Formula  Space group  System  Functional  Remark  Result  observed
monoclinic LiNa₂AgO₂  C2/c  -  DFT-PBE  doubtful: the cell and its end members may not have kept one structure  enthalpy of mixing ΔH_mix from the Ibam end members LiAg₃O₂ and LiNa₃O₂ -83.55 meV atom⁻¹  -
tungstenite (WS₂)  P6₃/mmc  neutral point defect V(W), 24-atom supercell, W-rich conditions  PET-OMAD-S+D3(BJ) (machine-learned potential)  -  energy of formation 6.23 eV  -
tetragonal CoAgAl₂ (110)  P4/mmm  d_slab = 4.0 Å  DFT-PBEsol  doubtful  spin polarisation in the vicinity of the Fermi level -11.48 %  -
Al2NP  P3m1  (11-20) surface, 3.5 Å film  DFT-r2SCAN  -  surface energy per unit area 0.44 J/m2  -
tetragonal Pb₄SnSe₅  I4/mmm  -  PET-MAD-S 1.6 (machine-learned potential)  without LO-TO splitting  ω_max(Γ) 147 1/cm  Pb0.8Sn0.2Se (alloy, Fm-3m): highest zone-centre phonon = 49 cm⁻¹ (film, 300 K, infrared reflectance)
RhCuAl4  I422  Li substituting for Cu, 1 in 4  DFT-PBE  -  average DOS within approximately ±0.4 eV of the Fermi level 0.410 states/eV per atom  -
As2Te3  -  neutral Te-on-As antisite in a sheet, 30-atom cell, Te-rich  PET-OMat-S (machine-learned potential)  -  energy of formation 0.54 eV  -
tetragonal LiAgO  P4̄2m  point defect Pd(Li), substituted fraction x = 1/8  DFT-PBE  doubtful: the moment doesn't fit the electron count, so bands are partly filled on this k-mesh  total spin moment per cell 0.500 μ_B; maximum site-projected spin moment 0.142 μ_B  -
trigonal ordered ZnS₀.₅Se₀.₅ (112̄0)  P3m1  d_slab = 7.8 Å  DFT-PBEsol  -  E_vac − E_VBM 6.02 eV  -
Ga3AlP4  Pmm2  neutral P-on-Ga antisite (site 2 of 2), 32-atom cell  DFT-PBE  -  avg. 1NN radial relaxation around the defect (+ outward, − inward) 0.048 angstrom; maximum displacement of a host atom from its unrelaxed position 0.075 angstrom  -
hexagonal MoO₃  P6/mmm  -  DFT-PBEsol  -  elastic constant C44 55.34 GPa  -
tetragonal Sr₂HfRuO₆  I4/m  -  DFT-PBEsol  -  formation energy -2.71 eV atom⁻¹  -
ThCr2Si2-type BaRh₂As₂ (101)  -  d_slab = 3.8 Å  DFT (LDA)  -  vacuum work function 4.32 eV  -
MgHg3Zn4S8  R3m  -  DFT-PBEsol  -  volume per atom 21.8 Å^3/atom  -
monoclinic BiSb₃S₃Te₃  Cm  -  SevenNet-0+D3(BJ) (machine-learned potential)  -  lowest q = 0 optical phonon frequency ν_opt (minus sign if imaginary) 22.69 1/cm  -
BiCl3  Pm-3m  -  DFT-PBEsol  -  computed band gap 1.04 eV  -
AgCu5Sn2  Pmm2  Li substituting for Ag, 1 in 4  DFT-PBEsol  -  substitutional energy -0.71 eV  -
scheelite-type PbWO₄ (001)  -  d_slab = 12.3 Å  HSE06@PBE  -  computed band gap 4.71 eV  bulk PbWO4 (I41/a): optical gap = 4.3 eV (exciton peak from polarized reflectivity)
orthorhombic ordered Sn₀.₅Ge₀.₅O₂  Cmmm  -  HSE06@PBE  -  computed band gap 2.34 eV  -
LuCu4Al8  Immm  neutral Lu-on-Cu antisite, 26-atom cell  DFT-PBE  -  avg. 1NN radial relaxation around the defect (+ outward, − inward) 0.119 angstrom; maximum displacement of a host atom from its unrelaxed position 0.172 angstrom  -
monoclinic PbZnS₂ (010)  Cm  d_slab = 7.6 Å  DFT-PBEsol  doubtful: the cells may differ in a second way, such as a distortion that only some of them made, so their differences needn't come from the stated change  electron affinity χ 3.30 eV  -
monoclinic BiSbS₃  P2₁/m  two-dimensional (2D) nanosheet, 1L  r2SCAN+D3(BJ)-ATM  -  E_vac − E_VBM 6.10 eV  -
tetragonal LaCuAl₃  I4mm  -  DFT-PBE  -  formation energy -0.49 eV atom⁻¹  -
hexagonal YSeH  P6̄m2  point defect Bi(Se), substituted fraction x = 1/8  DFT-PBEsol  doubtful: the moment doesn't fit the electron count, so bands are partly filled on this k-mesh  total spin moment per cell 0.876 μ_B; maximum site-projected spin moment 0.186 μ_B  -
WMoS2Se2  P3m1  neutral S vacancy (site 4 of 4), 36-atom cell  PBE+D3(BJ)  -  avg. 1NN radial relaxation around the defect (+ outward, − inward) -0.042 angstrom; maximum displacement of a host atom from its unrelaxed position 0.043 angstrom  -
rhombohedral Al₃In₃WO₁₂  R3  -  DFT-PBEsol  -  m_e* 0.35 m0  -
wurtzite ZnS  P63mc  (11-20) surface, 3.8 Å film  DFT-PBE  -  surface energy per unit area 0.29 J/m2  -
monoclinic ordered Hf₀.₅Ti₀.₅O₂ (010)  P2₁/m  d_slab = 7.3 Å  DFT-PBE  -  average nearest-neighbor distance ⟨d_NN⟩ 1.881 angstrom; slab thickness d between the centres of the outermost atoms 6.366 angstrom; shortest nearest-neighbor distance 1.802 angstrom  -
tetragonal ordered Sc₀.₅Al₀.₅N (110)  P4/mmm  d_slab = 6.4 Å  HSEsol  -  electron affinity χ 1.95 eV  -
Al₃In₂GaTe₂Se₄  -  two-dimensional (2D) nanosheet  DFT-PBEsol  -  m_e* 0.48 m0  -
tetragonal PtAl₄ (110)  I4/m  d_slab = 8.8 Å  DFT-PBEsol  -  computed band gap 0.00 eV  -
Ge2BiSbTe5  Cm  (010) surface, 12.1 Å film  DFT-HSE06  -  computed lowest direct band-gap energy E_dir 1.037 eV  -